{"compound": "K₂Sb₂Al₂O₇", "space_group": "P3̄m1", "system": "lead substitutional on antimony (Pb_Sb), 1 in 4", "method": "PBE+D3", "net spin moment of the cell [μB]": 1, "largest spin moment on one atom [μB]": 0.358}
{"compound": "Pb₂GeSi₅", "space_group": "Cmm2", "method": "DFT-r2SCAN", "lattice constant a [Å]": 8.160, "lattice constant b [Å]": 8.194, "lattice constant c [Å]": 5.907}
{"compound": "Sb₂Se₂Te", "space_group": "R3m", "system": "2D sheet, 1 layer", "method": "rev-vdW-DF2", "mean distance to the nearest neighbour [Å]": 2.922, "height between the outermost atoms [Å]": 7.020, "lattice constant a [Å]": 4.116}
{"compound": "rock-salt NiO", "system": "indium substitutional on nickel (In_Ni), 1 in 16", "method": "DFT-PBEsol", "remark": "not the ground state", "lattice constant a [Å]": 4.168, "mean distance from the doped site to its 6 nearest neighbours [Å]": 2.148, "change in volume per atom [%]": 4.061}
{"compound": "PtNiGe2", "space_group": "P21/m", "system": "(010) surface, 5.4 Å film", "method": "DFT-PBE", "density of states within about 0.2 eV of the Fermi level [states/eV per atom]": 0.526}
{"compound": "BiSeI(010) surface", "space_group": "Pnma", "system": "6.3 Å film", "method": "DFT (LDA)", "remark": "doubtful: it includes the strain energy of another functional's geometry", "surface energy [J/m2]": 0.46}
{"compound": "Ga₂PAs", "space_group": "Cm", "method": "DFT-PBEsol", "lattice constant a [Å]": 6.792, "lattice constant b [Å]": 3.922, "lattice constant c [Å]": 6.796, "density [g/cm³]": 4.773, "mean distance to the nearest neighbour [Å]": 2.379, "mean distance from Ga to its 4 nearest neighbours [Å]": 2.402}
{"compound": "In2GaAl3As6", "space_group": "C2/m", "method": "DFT (LDA)", "shortest distance between two atoms [Å]": 2.560}
{"compound": "Cd2STe", "space_group": "P3m1", "method": "DFT-PBE", "remark": "doubtful: it includes the strain energy of another functional's geometry", "formation energy [eV/atom]": -0.48}
{"compound": "CdO", "space_group": "Fm-3m", "method": "AM05", "remark": "doubtful: it includes the strain energy of another functional's geometry", "formation energy [eV/atom]": -1.07, "measured": "formation enthalpy -61.7 kcal/mol (monteponite, 298 K)"}
{"compound": "AlGaS₃", "space_group": "R3c", "method": "DFT-PBEsol", "density [g/cm³]": 3.634, "mean distance to the nearest neighbour [Å]": 2.384, "lattice constant a [Å]": 6.089, "lattice constant c [Å]": 16.47, "mean distance from Al to its 6 nearest neighbours [Å]": 2.413}
{"compound": "BaS₂(010) surface", "space_group": "C2/c", "system": "4.8 Å film", "method": "MACE-MPA-0+D3(BJ) (machine-learned potential)", "surface energy [J/m2]": 0.57}
{"compound": "Li3PSe4", "space_group": "I-42m", "method": "DFT (LDA)", "hole mass (harmonic mean over directions) [m_e]": 0.868, "shear modulus (Hill average) [GPa]": 9.07, "Young's modulus (Hill average) [GPa]": 24.88, "elastic constant C11 [GPa]": 44.16, "elastic constant C12 [GPa]": 26.69, "elastic constant C13 [GPa]": 29.98}
{"compound": "Ca₃VCAs₂", "space_group": "P6̄m2", "system": "neutral arsenic vacancy (Vac_As), 28-atom cell", "method": "DFT-PBEsol", "density of states within about 0.4 eV of the Fermi level [states/eV per atom]": 0.621, "spin polarisation near the Fermi level [%]": 26.47, "net spin moment of the cell [μB]": 8.448, "largest spin moment on one atom [μB]": 1.971}
{"compound": "Sr₂CuO₃", "space_group": "Immm", "method": "DFT-r2SCAN", "volume [Å³/atom]": 14.5, "measured": "volume 14.54 Å³/atom (diffraction)"}
{"compound": "BiSbBr6", "space_group": "R3", "method": "PBE+D3(BJ)", "theoretical widest gap near the Fermi level [eV]": 2.381, "theoretical gap between filled and empty levels [eV]": 2.381}
{"compound": "LiGaSe₂", "space_group": "R3m", "method": "DFT-PBE", "formation energy [eV/atom]": -0.82}
{"compound": "MoP₂", "space_group": "Cmc2₁", "method": "DFT (LDA)", "remark": "doubtful: it includes the strain energy of another functional's geometry", "formation energy [eV/atom]": -0.63}
{"compound": "HfCd", "space_group": "P4/nmm", "system": "(110) surface, 8.6 Å film", "method": "WC", "density of states within about 0.2 eV of the Fermi level [states/eV per atom]": 0.788}
{"compound": "YF3", "space_group": "Pm-3m", "method": "DFT-PBE", "lattice constant a [Å]": 4.379, "density [g/cm³]": 2.885, "mean distance to the nearest neighbour [Å]": 2.190, "mean distance from Y to its 6 nearest neighbours [Å]": 2.190, "measured": "YF3 (Pnma): density 5.069 g/cm³"}
{"compound": "BaTiO3", "space_group": "Amm2", "system": "neutral O vacancy (next to 1 Ti), 30-atom cell", "method": "DFT-PBE", "largest shift of a host atom [Å]": 0.335}
{"compound": "Sb₂SSeTe", "space_group": "P1̄", "system": "phosphorus substitutional on sulfur (P_S), 1 in 6", "method": "DFT-PBEsol", "theoretical gap between filled and empty levels [eV]": 0.000}
{"compound": "GeSiO₄(110) surface", "space_group": "I4₁md", "system": "8.6 Å film", "method": "DFT-PBE", "remark": "doubtful: it includes the strain energy of another functional's geometry", "surface energy [J/m2]": 0.81}
{"compound": "GeAsSe", "system": "aluminum substitutional on germanium (Al_Ge) (site 2 of 2) in a sheet, 1 in 8", "method": "DFT-PBE", "theoretical widest gap near the Fermi level [eV]": 1.657, "theoretical gap between filled and empty levels [eV]": 0.000}